MACE-MPA-0 (machine-learned potential) gives MnFe<sub>4</sub> (Fmmm) an E<sub>f</sub> of 0.03 eV/atom. PET-OMat-S (machine-learned potential) gives Sc<sub>2</sub>RhGa<sub>3</sub> (P6<sub>3</sub>/mmc) an E<sub>f</sub> of -0.73 eV/atom. r2SCAN predicts that monoclinic Cu2GeS3 (Cc) has an E<sub>f</sub> of -0.42 eV/atom. As measured, Cu2GeS3 (Cc) has a formation enthalpy of -213.7 kJ/mol (298 K, EMF with Cu4RbCl3I2 solid electrolyte). HSE06 predicts that CaYPd4Al2 (P-6m2) (remark: doubtful: it includes the strain energy of another functional's geometry) has an E<sub>f</sub> of -1.00 eV/atom. PBEsol predicts that Pd<sub>3</sub>InSn<sub>2</sub> (Cmcm) has an E<sub>f</sub> of -0.52 eV/atom. LDA gives Li3NbO4 (I-43m) (remark: doubtful: it includes the strain energy of another functional's geometry) an E<sub>f</sub> of -2.81 eV/atom. PET-OMat-S (machine-learned potential) gives Ti4Si5Ge3 (Cm) an E<sub>f</sub> of -0.48 eV/atom. r2SCAN predicts that IrCoPtAl (P4mm) has an E<sub>f</sub> of -0.52 eV/atom. HSE06 predicts that Ba3SrCa2Tc2O12 (P-4) (remark: doubtful: it includes the strain energy of another functional's geometry) has an E<sub>f</sub> of -2.36 eV/atom. vdW-DF2 gives Ru<sub>5</sub>Ni<sub>3</sub>Ir<sub>3</sub>Co (Imm2) (remark: doubtful: it includes the strain energy of another functional's geometry) an E<sub>f</sub> of 0.16 eV/atom. HSE06 gives Ta<sub>5</sub>Mo<sub>4</sub>Ni (P4/mmm) (remark: doubtful: it includes the strain energy of another functional's geometry) an E<sub>f</sub> of -0.18 eV/atom. PBEsol gives LaY4Ag (P4/mmm) an E<sub>f</sub> of -0.08 eV/atom. LDA gives LaGa (Cmcm) (remark: doubtful: it includes the strain energy of another functional's geometry) an E<sub>f</sub> of -0.56 eV/atom. PBEsol gives La<sub>2</sub>Cu<sub>5</sub>PdAl (Cm) an E<sub>f</sub> of -0.25 eV/atom. SevenNet-0 (machine-learned potential) predicts that ZrTaAlC (Imm2) has an E<sub>f</sub> of -0.63 eV/atom. PBEsol predicts that Ir<sub>4</sub>P<sub>3</sub>N<sub>5</sub> (P1) has an E<sub>f</sub> of -0.07 eV/atom.